DFT results

[r²SCAN] NaAg2InCl6 in R3: a-axis lattice constant = 6.809 Å, unit-cell parameter c = 18.15 Å, crystallographic density Dx = 3.870 g/cm³, nearest-neighbor distance averaged over all atoms = 2.581 Å, shortest Cl nearest-neighbour distance = 2.533 Å, longest Cl bond length in the first coordination shell = 2.957 Å
[DFT-LDA] Sb₄Al₄NAs₇ in R3m: atomic volume = 24.6 Å3/atom
[HSE] YNi₂In in R3̄m: E_form = -0.43 eV per atom
[GGA-PBEsol] Mg₅ZnO₆ in P4/mmm, under 6 GPa pressure: computed minimum direct band gap = 3.946 eV
[r²SCAN] K2LuTlI6 in R3 (remark: without LO-TO splitting): top zone-centre optical mode = 120 1/cm
[PET-MAD-S 1.6 (machine-learned potential)] AgScSe₂ in I4̄2d: E_form = -1.13 eV per atom
[PET-MAD-S 1.6 (machine-learned potential)] YAgTe₂ in P3̄m1 (remark: without LO-TO splitting): top zone-centre optical mode = 184 1/cm
[WC] Tl₂PtCl₆ (thallium hexachloroplatinate) in Fm3̄m: atomic volume = 24.3 Å3/atom [experiment: volume 25.79 Å³/atom (diffraction)]